Calculated properties

Calculations on Fe2AlB2 MAB phase with MACE-MPA-0 (machine-learned potential) yield a volume per atom of 8.6 A^3/atom. As measured, Fe2AlB2 (Cmmm) has a volume of 9.28 Å³/atom (diffraction). Calculations on CdGeCO (space group P3m1) with PBEsol yield a ΔEf of 0.42 eV/atom. Calculations on MnZn4S5 (space group P6_3mc, no. 186) with PBE+U (remark: doubtful: it includes the strain energy of another functional's geometry) yield an E − E(P3m1 order, 20% unlike pairs) of -0.092 meV per atom. With optB88-vdW, we obtain for HfNb2CrC4 (space group R3m, no. 160) a computed VBM–CBM gap of 0.00 eV. With PET-OMat-S (machine-learned potential), we obtain for hexagonal InN a lowest zone-center optical phonon frequency (negative if imaginary) of 88.18 cm⁻¹. With PBEsol, we obtain for LaIr3Ge2 (space group P6/mmm, no. 191) (uniaxial [1-100] strain of -1.5%) a lowest zone-center optical phonon frequency (negative if imaginary) of 48.30 cm⁻¹. Calculations on alarsite (AlAsO4) with HSE06@PBE yield a computed smallest direct gap of 6.066 eV. With PET-OMat-S (machine-learned potential), we obtain for GaAlNP (space group P3m1, no. 156) a ΔEf of -0.51 eV/atom. Calculations on a two-dimensional crystal of ZrTe2 with r²SCAN yield a density of states N(E) averaged over approximately EF ± 0.2 eV of 0.224 states/eV per atom. With PBE, we obtain for a sheet of MoReS3Se (+1.5% uniaxial strain along a shortest lattice vector) (remark: doubtful) an electron work function of 4.55 eV. With LDA, we obtain for La2AuCoSb4 (space group P-4m2, no. 115) ((001) in-plane biaxial strain of -1.5%) a net magnetic moment μ of 0.22 μB per atom. With PBE, we obtain for Pd2GeSi (space group P2_1/m, no. 11) (uniaxially strained by +2.25% along [010], zero transverse strain) a mean distance to the closest neighbouring atom of 2.485 Å, a shortest Pd–neighbor distance in the first coordination shell of 2.448 Å and a distance from palladium to the furthest atom in its first coordination sphere of 3.155 Å.